Simulation summary

LAK run on Ba2Pd (space group I4/mmm) finished: average volume per atom = 43.5 A^3/atom
DFT (LDA) run on MoRu2 (space group #187) finished: average volume per atom = 13.8 A^3/atom
PET-OMAD-S+D3(BJ) (machine-learned potential) run on wurtzite boron phosphide (space group #186) finished: average volume per atom = 11.3 A^3/atom; vs lab value: BP (F-43m): volume 11.77 Å³/atom (diffraction)
DFT-HSE06 run on CdMgSSe (space group #156) finished: average volume per atom = 25.9 A^3/atom